First-principles data

| formula | space group | system | method | remark | calculated E_gap [eV] | observed |
|---|---|---|---|---|---|---|
| H2YGaO4 | Pm | -3% biaxial strain in the (001) plane | GLLB-SC | - | 6.01 | - |
| InSbSe2Te | R3m | - | HSE06 hybrid DFT | - | 0.57 | - |
| Ga2AlPAs2 | Imm2 | - | r2SCANh | - | 2.12 | - |
| cubic CdF2 | - | -3% uniaxial strain along [110] | vdW-DF-C09 | - | 2.91 | unstrained CdF2 (Fm-3m): optical gap 8.0 eV (reflection spectroscopy) |
| Cd3ZnS3Se | P3m1 | - | HSE06@PBE | - | 1.97 | - |
| wurtzite CuCl | P63mc | - | DFT (PBE) | - | 0.55 | CuCl (γ, cubic): band gap 3.4 eV (direct, at low temperature) |
| Sn2SSe | Cm | - | r2SCAN meta-GGA | - | 0.68 | - |
| TaNbAsP | Imm2 | -3.6% biaxial strain in the (010) plane, other dimensions held | DFT (PBEsol) | - | 0.00 | - |
| Ga2TeSe | P-6m2 | - | PBEsol+D3(BJ) | doubtful: the gap is so narrow that the bands may be crossed or inverted | 0.12 | GaTe0.5Se0.5 (alloy, monoclinic, C2/m): band gap 1.8 eV (nanostructure, photoluminescence) |
| rhombohedral KNbO3 | R3m | - | DFT (PBE) | - | 2.19 | - |
| Ti4Co7Ge6 (titanium cobalt germanide) | Im-3m | - | PBE+rVV10L | - | 0.00 | - |
| MnP-type NiSi | Pnma | - | DFT-LDA | - | 0.00 | band gap 0 eV (a metal, no gap) |
| Pd3Ni5 intermetallic | Pm | - | DFT-LDA | - | 0.00 | - |
| ordered InP0.75As0.25 | Cm | +1% biaxial strain in the (001) plane | HSE06@PBE | - | 0.88 | - |
| SnGe3Se4 | Pm | -1% uniaxial strain along [100] | HSE06@PBE | - | 1.05 | - |
| Pd4GeSi | C2/m | - | r2SCAN meta-GGA | - | 0.00 | - |